tetragonal cerium rhodium aluminum silicide CeRhAl4Si2 (space group No. 123) by r2SCAN meta-GGA -> formation energy -0.67 eV atom⁻¹
orthorhombic V2OF5 (space group No. 46) by r2SCAN+U -> volume per atom 17.0 A^3/atom
orthorhombic scandium iridium boride ScIr2B2 (space group No. 70) by r2SCAN meta-GGA -> magnetic moment 0.00 μB/atom
KNbWO6 (space group Ima2) by r2SCAN meta-GGA -> formation energy -2.59 eV atom⁻¹
triclinic Cs3NiO2(O2)2 (space group No. 1) by r2SCAN+U (remark: the magnetic order is undecided) -> magnetic moment 0.00 μB/atom
AgBiTe2 (space group R-3m) by r2SCAN+rVV10 (remark: the crystal is unstable) -> tellurium release energy referenced to solid Te 0.14 eV per Te atom
Ra2NiPoO6 (space group R-3m) by r2SCAN+U -> FM stabilisation energy against the most favourable competing order -42 meV per magnetic atom
tetragonal CoSn2 intermetallic (space group No. 140) by DFT (PBE) -> volume per atom 18.6 A^3/atom; vs experiment: volume = 18.42 Å³/atom (diffraction)
AcBiPo (space group I4/mmm) by r2SCAN+rVV10 -> formation energy -1.26 eV atom⁻¹
Chevrel phase MgMo6S8 by r2SCAN meta-GGA -> calculated band gap Eg 0.00 eV; vs experiment: band gap = 0 eV (Chevrel, a metal, no gap)
tetragonal sodium indium oxide NaInO2 (space group No. 122) by DFT (PBE) -> ρ 4.28 g cm⁻³, E_hull (compound itself excluded from the hull) 110 meV per atom, cohesive energy (E_coh) 3.92 eV atom⁻¹
alpha-PbSnF4 by optB86b-vdW -> volume per atom 16.2 A^3/atom
hexagonal tantalum rhenium boride Ta2ReB6 (space group No. 187) by DFT (PBE) -> shear modulus of elasticity 240 GPa, Young's modulus E 567 GPa
Fe3VO6 (space group Pna21) by r2SCAN+U -> calculated smallest valence-to-conduction band separation at the same k-point 0.78 eV
monoclinic cobalt beryllium nitride CoBe4N (space group No. 12) by r2SCAN meta-GGA -> volume per atom 7.8 A^3/atom
orthorhombic silver gold indium telluride AgAuIn2Te4 (space group No. 55) by r2SCAN+rVV10 -> magnetic moment 0.00 μB/atom
trigonal barium tantalum iridium selenide Ba2TaIrSe6 (space group No. 164) by HSEsol -> formation energy -1.36 eV atom⁻¹
rhombohedral lithium osmium molybdenum oxide LiOsMoO6 (space group No. 146) by r2SCAN meta-GGA -> magnetic moment 0.00 μB/atom
triclinic manganese iron selenide Mn2Fe2Se5 (space group No. 1) by r2SCAN meta-GGA -> volume per atom 25.6 A^3/atom
tetragonal VCo2Pt2 intermetallic (space group No. 139) by r2SCAN meta-GGA -> formation energy -0.29 eV atom⁻¹
CsCoCl3 (space group P63/mmc) by r2SCAN+rVV10 (remark: the magnetic order is undecided) -> saturation magnetic polarisation Js 0.00 T
tetragonal FeCrI2F2 (space group No. 98) by r2SCAN+U -> calculated smallest valence-to-conduction band separation at the same k-point 1.37 eV
tetragonal chromium vanadium oxide CrV2O4 (space group No. 109) by r2SCAN meta-GGA -> formation energy -2.40 eV atom⁻¹
monoclinic Ba5SrO2(CO4)2 (space group No. 4) by G₀W₀@r2SCAN -> minimum over k of Ec(k) − Ev(k) in r2SCAN-based G0W0 6.12 eV, energy of the minimum direct gap above Eg in r²SCAN-based G₀W₀ 0.15 eV